First-principles data

monoclinic Mg$_{4}$HfSnO$_{8}$ [No. 10]; SevenNet-l3i5 (machine-learned potential); ΔE$_{f}$ -2.61 eV per atom
tetragonal AgIn$_{3}$As$_{2}$Se$_{2}$ [No. 115]; PBEsol; ΔE$_{f}$ -0.28 eV per atom
monoclinic YLuTa$_{2}$O$_{8}$ [No. 5]; r2SCAN; ΔE$_{f}$ -3.57 eV per atom
orthorhombic WGa$_{2}$B$_{2}$ [No. 44]; PET-OMat-S (machine-learned potential); ΔE$_{f}$ 0.28 eV per atom
orthorhombic CoAu$_{2}$Ag [No. 25]; PBE; ΔE$_{f}$ 0.24 eV per atom
La3Fe4Al7 [Immm]; PBE; ΔE$_{f}$ -0.24 eV per atom
Ti2W5 [Fmmm]; PBEsol; ΔE$_{f}$ -0.04 eV per atom
monoclinic In$_{2}$GeSiO$_{7}$ [No. 8]; PBEsol; ΔE$_{f}$ -2.02 eV per atom
lautite (CuAsS) [No. 62]; MACE-MPA-0 (machine-learned potential); ΔE$_{f}$ -0.18 eV per atom; vs lab value: formation enthalpy = -64.3 kJ/mol (at 298 K, by electromotive force measurements)
ScIn7N8 [C2/m]; PET-OMat-S (machine-learned potential); ΔE$_{f}$ -0.01 eV per atom
monoclinic ordered Mg$_{0.5}$Zn$_{0.5}$O [No. 8]; PBEsol; ΔE$_{f}$ -2.06 eV per atom
rhombohedral SnSi$_{6}$Ge$_{7}$ [No. 160]; PBE (remark: doubtful: it includes the strain energy of another functional's geometry); ΔE$_{f}$ 0.08 eV per atom
monoclinic Sr$_{2}$HfZrO$_{6}$ [No. 12]; PBE (remark: doubtful: it includes the strain energy of another functional's geometry); ΔE$_{f}$ -3.51 eV per atom
rhombohedral Co$_{3}$PdSi$_{4}$ [No. 146]; SevenNet-l3i5 (machine-learned potential); ΔE$_{f}$ -0.53 eV per atom
RbLuF4 [R-3m]; PET-MAD-S 1.6 (machine-learned potential); ΔE$_{f}$ -3.94 eV per atom
YCo9Al2 [I41/amd]; PBE; ΔE$_{f}$ -0.19 eV per atom
trigonal MgZn$_{2}$Te$_{3}$ [No. 156]; PBEsol; ΔE$_{f}$ -0.52 eV per atom
tetragonal ThRu$_{2}$Ga$_{2}$ [No. 139]; r2SCAN; ΔE$_{f}$ -0.57 eV per atom
18R-ZnS [R3m]; PBE+D3(BJ) (remark: doubtful: it includes the strain energy of another functional's geometry); ΔE$_{f}$ -0.87 eV per atom; vs lab value: ZnS (phase not stated): formation enthalpy = -205.98 kJ/mol (298.15 K)
trigonal Cd$_{3}$Se$_{2}$Te [No. 164]; PBE+D3(BJ); ΔE$_{f}$ -0.41 eV per atom
hexagonal ordered Ta$_{0.5}$Nb$_{0.5}$N [No. 187]; r2SCAN (remark: doubtful: it includes the strain energy of another functional's geometry); ΔE$_{f}$ -1.22 eV per atom
orthorhombic ZrTe$_{5}$ [No. 63]; LDA (remark: doubtful: it includes the strain energy of another functional's geometry); ΔE$_{f}$ -0.49 eV per atom
rhombohedral InAlO$_{3}$ [No. 167]; PBE+D3; ΔE$_{f}$ -2.24 eV per atom
tetragonal HfZr$_{2}$NbO$_{8}$ [No. 115]; PBE (remark: doubtful: it includes the strain energy of another functional's geometry); ΔE$_{f}$ -3.13 eV per atom